LaLuO3 (P21/m) by PBE -> computed band gap 4.00 eV [expt.: LaLuO3 (Pnma): optical gap 5.6 eV (at an unstated temperature, on a single crystal)]
Co₄Cu₃Al₇ (P3m1) by PBE -> density of states N(E) averaged over approximately E_F ± 0.4 eV 0.633 states/eV per atom, spin polarization near E_F -30.77 %, max. atomic spin moment m_s 1.182 μB
Ge₃Si₄ (Imm2), arsenic incorporated on the silicon sublattice (site 6 of 8), on 1 of 16 sublattice sites by PBEsol -> ΔE_sub 0.46 eV
SrCl2 (Pnnm), (100) surface, 16.5 Å film by r2SCAN -> average nearest-neighbor distance 2.866 Å, slab thickness between the outermost nuclei 15.37 Å, minimum interatomic distance 2.811 Å
SnGeBi4Te8 (C2/m), sheet, 1 layer by GLLB-SC -> computed band gap 1.25 eV
SnGeSb₄Te₈ (P2/m) by rev-vdW-DF2 -> average interlayer spacing 13.73 Å
GeSi₇ (R3), neutral silicon vacancy (site 3 of 3), supercell size: 32 atoms by GFN1-xTB (tight binding) -> density of states N(E) averaged over approximately E_F ± 0.4 eV 0.291 states/eV per atom
Rb2TaNbO6 (I4mm) by optB86b-vdW (remark: doubtful: it includes the strain energy of another functional's geometry) -> E_f -2.75 eV atom⁻¹
magnesium metasilicate(001) slab (C2/m), 11.0 Å thin film by PBEsol -> ionization energy 6.13 eV
Cd4SnSiO8 (P2/m) by SevenNet-l3i5 (machine-learned potential) -> Debye characteristic temperature from elastic data 370.1 K
TaMoSe4 (P-6m2), Cl substituting for Se (next to 3 Ta), 1 in 16 by r2SCAN+D3(BJ) -> density of states N(E) averaged over approximately E_F ± 0.4 eV 0.226 states/eV per atom
nickel(110) slab, 14.7 Å thin film by LDA (remark: doubtful: it includes the strain energy of another functional's geometry) -> surface energy per unit area 3.41 J/m2 [expt.: Ni (fcc, Fm-3m): mean surface energy 1.8 J/m²]